When rock-salt zirconium nitride (space group #225) is calculated with HSE03, the theoretical band gap is 0.0 eV. As measured, it has a band gap of 0 eV (a metal, no gap).
When scheelite-type barium molybdate is calculated with DFT-r2SCAN, the theoretical band gap is 4.5 eV. In the lab, BaMoO4 (I41/a) shows an optical gap of 4.3 eV (scheelite, powder, solid-state synthesis at 900 C, crystallite size 154 nm, UV-Vis absorption).